r2SCAN gives Ba2MgAu in P3m1 a lattice constant a of 4.674 Å, a lattice constant c of 9.305 Å, a density of 4.678 g/cm³ and a mean distance to the nearest neighbour of 3.043 Å.

r2SCAN gives BaMg2As2O8 in R-3 (at 1.5 GPa) a lattice constant a of 4.991 Å, a lattice constant c of 22.91 Å, a density of 4.674 g/cm³, a mean distance to the nearest neighbour of 1.836 Å, a shortest distance from Mg to its first shell of neighbours of 2.048 Å and a longest distance from Mg to its first shell of neighbours of 2.075 Å.

r2SCAN gives eta-AuSn4 in Ccce (+1.6% biaxial strain in the (010) plane) a lattice constant a of 6.594 Å, a lattice constant b of 11.78 Å, a lattice constant c of 6.638 Å, a density of 8.654 g/cm³, a mean distance to the nearest neighbour of 2.906 Å and a shortest distance from Sn to its first shell of neighbours of 2.906 Å. Measurements on AuSn4 (Ccce) find a = 6.516 Å (298 K, Bond X-ray diffractometry, on the paper's own axes). Measurements on unstrained AuSn4 (η, PtSn4 type, Aea2) find a density of 9.2 g/cm³.

r2SCAN gives Mg4NiRh in Cmmm a lattice constant a of 4.356 Å, a lattice constant b of 10.61 Å, a lattice constant c of 4.354 Å, a density of 4.271 g/cm³, a mean distance to the nearest neighbour of 2.642 Å and a shortest distance from Rh to its first shell of neighbours of 2.639 Å.

r2SCAN predicts that Cu2ZnHfS4 (copper zinc hafnium sulfide) in I-42m (+1.6% biaxial strain in the (001) plane) has a lattice constant a of 5.538 Å, a lattice constant c of 10.38 Å, a density of 5.208 g/cm³, a mean distance to the nearest neighbour of 2.334 Å, a shortest distance from S to its first shell of neighbours of 2.318 Å and a longest distance from S to its first shell of neighbours of 2.414 Å.

r2SCAN predicts that YAlO2S in P4mm has a lattice constant a of 3.648 Å, a lattice constant c of 5.473 Å, a density of 4.102 g/cm³ and a mean distance to the nearest neighbour of 2.049 Å.

r2SCAN gives TaNbRu in I4mm a lattice constant a of 3.190 Å, a lattice constant c of 9.735 Å, a density of 12.57 g/cm³ and a mean distance to the nearest neighbour of 2.754 Å.

HSE06 predicts that MgCd2SeSTe in Cm (+1% biaxial strain in the (001) plane) has a lattice constant a of 14.51 Å, a lattice constant b of 4.392 Å, a lattice constant c of 6.065 Å, a density of 4.632 g/cm³, a mean distance to the nearest neighbour of 2.573 Å and a shortest distance from Mg to its first shell of neighbours of 2.457 Å.

r2SCAN gives Zr2AgZn intermetallic in P4/mmm a lattice constant a of 3.112 Å, a lattice constant c of 7.877 Å, a density of 7.742 g/cm³ and a mean distance to the nearest neighbour of 2.919 Å.

r2SCAN+rVV10 gives NiC2N2SeS in Cm a lattice constant a of 10.52 Å, a lattice constant b of 3.688 Å, a lattice constant c of 6.103 Å, a density of 3.195 g/cm³, a mean distance to the nearest neighbour of 1.433 Å and a β of the conventional cell of 103.1 °.

r2SCAN gives Ti4C2PSe in P-6m2 a lattice constant a of 3.227 Å, a lattice constant c of 11.53 Å, a density of 5.196 g/cm³ and a mean distance to the nearest neighbour of 2.270 Å.

r2SCAN gives AlSiCN in P3m1 a lattice constant a of 3.089 Å, a lattice constant c of 5.020 Å, a density of 3.245 g/cm³, a mean distance to the nearest neighbour of 1.846 Å, a shortest distance from Si to its first shell of neighbours of 1.809 Å and a longest distance from Si to its first shell of neighbours of 1.870 Å.

r2SCAN predicts that HfSn3O8 (hafnium tin oxide) in C2/m has a lattice constant a of 9.562 Å, a lattice constant b of 6.421 Å, a lattice constant c of 4.781 Å, a density of 7.497 g/cm³, a mean distance to the nearest neighbour of 2.062 Å and a β of the conventional cell of 90.16 °.

HSE06 predicts that CaPb2Te3 in Immm has a lattice constant a of 4.582 Å, a lattice constant b of 6.476 Å, a lattice constant c of 13.78 Å, a density of 6.801 g/cm³, a mean distance to the nearest neighbour of 3.223 Å and a mean distance from Pb to its 6 nearest neighbours of 3.254 Å.

r2SCAN gives FeRh2In in P4/mmm (at 12 GPa) a lattice constant a of 3.039 Å, a lattice constant c of 6.117 Å, a density of 11.06 g/cm³, a mean distance to the nearest neighbour of 2.603 Å, a shortest distance from In to its first shell of neighbours of 2.713 Å and a longest distance from In to its first shell of neighbours of 3.059 Å.

r2SCAN gives GeSi5 in Imm2 (-0.75% uniaxial strain along [010]) a lattice constant a of 3.873 Å, a lattice constant b of 11.52 Å, a lattice constant c of 5.485 Å, a density of 2.890 g/cm³, a mean distance to the nearest neighbour of 2.354 Å and a shortest distance from Ge to its first shell of neighbours of 2.391 Å.